Simulation summary

tetragonal germania | HSE06@PBE | calculated band gap 3.0 eV [expt.: band gap = 4.68 eV (rutile, 10 K, optical absorption)]
ZrTi3O8 (P-4m2), at 12 GPa | LDA | calculated band gap 1.9 eV
Ca1 K1 Nb1 O6 Zr1 (F-43m) | HSE06 | calculated band gap 3.8 eV
Pd1 Si4 Ti1 (Amm2), at the lattice parameters of TiNiSi4 | PBEsol | calculated band gap 0.0 eV
Co1 Pd1 (R-3m) | RPBE | calculated band gap 0.0 eV [expt.: Pd0.5Co0.5 (alloy): band gap = 0 eV (metallic, no gap)]
B3 Ga1 N3 P1 (Pmm2), 4 GPa | HSE06@PBE | calculated band gap 2.5 eV
Al1 In5 P6 (P-4m2), 1.5 GPa | HSE06@PBE | calculated band gap 1.8 eV
fluorite TiO2 (Fm-3m) | r2SCAN | calculated band gap 1.5 eV [expt.: TiO2 (phase not stated): band gap = 3.2 eV (pure)]